Calculated properties

compound & space group & case & method & remark & result & measured \\
\hline
monoclinic MgV6O15 & Cm & - & DFT (r2SCAN) & - & formation energy -2.56 eV/atom & - \\
CuMg2V2O8 & P21/c & - & DFT (r2SCAN) & - & volume 11.1 Å³/atom & - \\
orthorhombic Mo2Ir3B5 & Imm2 & (011) surface plane, top layer Mo, then B, Ir, B, Mo and Ir & DFT (r2SCAN) & - & work function 4.66 eV & - \\
Sr3TeS2 & Immm & Li on Sr's site, site 2a at 0 0 0 & r2SCAN+rVV10 with HSE06 band edges & further charges may be stable & transition level above valence band (0/-1) 0.34 eV; transition level below conduction band (0/-1) 2.31 eV & - \\
monoclinic InSiTe3 & C2/m & F atom occupying a Te lattice site (FTe), site 8j at 0.24 0.17 0.74, in the growth that favours it most & r2SCAN+rVV10 with HSE06 band edges & - & formation energy with Fermi level at valence band top (charge +1) 0.22 eV; formation energy with Fermi level at valence band top (charge 0) 1.29 eV; formation energy with Fermi level at valence band top (charge -1) 2.95 eV & - \\
h-boron nitride & P6_3/mmc & B-C pair (BN–CN) & PBE0 & - & binding energy (positive if they attract) (B_N(0) + C_N(0) → B_N–C_N(0)) 0.67 eV; binding energy (positive if they attract) (B_N(0) + C_N(-1) → B_N–C_N(-1)) 0.07 eV; binding energy (positive if they attract) (B_N(-1) + C_N(-1) → B_N–C_N(-2)) -1.21 eV & - \\
HP2-silicon disulfide & - & P atom occupying a S lattice site (PS), site 4e at 0.41 0.14 0.58 & r2SCAN with HSE06 band edges & - & transition level above valence band (+1/0) 0.71 eV; transition level below conduction band (+1/0) 3.15 eV; transition level above valence band (0/-1) 2.20 eV; transition level below conduction band (0/-1) 1.66 eV & - \\
Ti4GeSi7 & P-1 & dilute In solute & DFT (r2SCAN) & it replaces Si; with a chemical potential of -0.05 eV for the replaced atom & heat of solution from its element 1.07 eV & - \\
monoclinic Sr2P6O17 & P2_1 & - & DFT (r2SCAN) & - & volume 13.3 Å³/atom & volume 12.90 Å³/atom (diffraction) \\
orthorhombic CdZnO2 & Pna2_1 & missing Zn atom (VZn) & r2SCAN with HSE06 band edges & further charges may be stable & transition level above valence band (+2/0) 0.57 eV; transition level below conduction band (+2/0) 1.03 eV; transition level above valence band (-1/-2) 1.18 eV; transition level below conduction band (-1/-2) 0.42 eV & - \\
orthorhombic MgPdPt2O6 & Cmmm & O self-interstitial (O(i)), in equilibrium with the phases into which the crystal would decompose & r2SCAN with HSE06 band edges & - & formation energy with Fermi level in mid gap 2.91 eV & - \\
huntite-type cerium scandium borate & - & (10-11) surface plane, top layer 2 O, then Sc, from the bulk band edges & hybrid DFT (HSE06) & - & electron affinity 1.67 eV & - \\